Computed values

tetragonal MnGeO₄ [P4₂/m]
functional: HSE06
calculated electronic band gap: 2.31 eV

monoclinic NaCaOsSiO₆ [P2₁]
functional: HSE06
calculated electronic band gap: 1.76 eV

trigonal SrBi₂O₆ [P-31m]
functional: G0W0 with spin-orbit coupling
calculated electronic band gap: 3.12 eV
expt.: optical gap 1.93 eV (diffuse reflectance)

Cs12Ag2S5 [I4/mmm]
functional: r2SCAN
calculated electronic band gap: 1.39 eV

cubic Hg₃(BH₄)₂Te₂ [I2₁3]
functional: HSE06
calculated electronic band gap: 3.26 eV

LaYTiO5 [P21/c]
functional: r2SCAN
calculated electronic band gap: 4.30 eV

monoclinic BeAl₂GeN₄ [Pc]
functional: HSE06
calculated electronic band gap: 5.36 eV

BaYO(BO3) [Pnma]
functional: r2SCAN
calculated electronic band gap: 4.37 eV

NiAlGe2 [Pnma]
functional: r2SCAN
calculated electronic band gap: 0.00 eV

trigonal Hg₃Cd₄Te₆I₂ [P3m1]
functional: r2SCAN
calculated electronic band gap: 1.11 eV

triclinic In₅BiSe [P-1]
functional: r2SCAN
calculated electronic band gap: 0.00 eV

Cu2NOF5 [Cc]
functional: HSE06
calculated electronic band gap: 3.03 eV

CsPO3 [Pnma]
functional: r2SCAN0
calculated electronic band gap: 7.78 eV

monoclinic Mg₃Rh₂Sb₄ [Cc]
functional: r2SCAN+rVV10
calculated electronic band gap: 0.00 eV

CdTe2 [Pa-3]
functional: GW (G0W0@HSE06)
calculated electronic band gap: 1.23 eV
expt.: CdTe2 (Pa-3): band gap 1.08 eV (film, indirect gap)

triclinic Rb₄NaGeO₃(NH)(NH₂) [P-1]
functional: r2SCAN
calculated electronic band gap: 2.30 eV